{"compound": "ordered Mg0.5Zn0.5GeP2", "space_group": "I-4, #82", "method": "optPBE-vdW", "V/N [A^3/atom]": 21.8}
{"compound": "Nb3W3AlSn", "space_group": "R3, #146", "method": "PET-OMAD-S (machine-learned potential)", "V/N [A^3/atom]": 16.7}
{"compound": "Sr2RuGa", "space_group": "R3m, #160", "method": "DFT (PBEsol)", "V/N [A^3/atom]": 31.7}
{"compound": "ordered GeS0.75Se0.75Te0.5", "space_group": "P3m1, #156", "method": "rVV10", "V/N [A^3/atom]": 24.1}
{"compound": "rock-salt CdS", "space_group": "Fm-3m", "system": "+0.5% uniaxial strain along [110]", "method": "PET-MAD-S 1.6+D3(BJ) (machine-learned potential)", "V/N [A^3/atom]": 19.9, "measured": "unstrained CdS (F-43m): volume 24.81 Å³/atom (diffraction)"}
{"compound": "Rh2CuSn", "space_group": "P4/mmm, #123", "method": "DFT (LDA)", "V/N [A^3/atom]": 14.2, "measured": "Rh2CuSn (Fm-3m): volume 14.51 Å³/atom (diffraction)"}
{"compound": "WVGe2Si2", "space_group": "Cm, #8", "method": "SevenNet-0 (machine-learned potential)", "V/N [A^3/atom]": 14.2}
{"compound": "GdFe2Si2", "space_group": "I4/mmm", "method": "DFT (PBEsol)", "V/N [A^3/atom]": 14.6}
{"compound": "Cu2Au2Ag", "space_group": "C2/c, #15", "method": "PET-OMat-S (machine-learned potential)", "V/N [A^3/atom]": 15.6}
{"compound": "LaNiPtGa", "space_group": "R3m, #160", "method": "r2SCAN+rVV10", "V/N [A^3/atom]": 19.5}
{"compound": "Rb2KBr3", "space_group": "P-3m1", "method": "WC", "V/N [A^3/atom]": 38.8}
{"compound": "MoSiGe", "space_group": "P3212, #153", "system": "+0.75% biaxial strain in the (0001) plane", "method": "PET-MAD-S 1.6 (machine-learned potential)", "V/N [A^3/atom]": 14.3}
{"compound": "zinc-blende GaSb", "space_group": "F-43m", "method": "AFQMC", "V/N [A^3/atom]": 28.1}
{"compound": "MgPtNiAl", "space_group": "F-43m, #216", "method": "PET-OMat-S (machine-learned potential)", "V/N [A^3/atom]": 14.1}
{"compound": "ordered Ba0.5Ca0.5NiSi", "space_group": "P4mm, #99", "method": "DFT (r2SCAN)", "V/N [A^3/atom]": 23.3}
{"compound": "LiCuInAlTe4", "space_group": "I-4, #82", "method": "DFT (PBEsol)", "V/N [A^3/atom]": 29.3}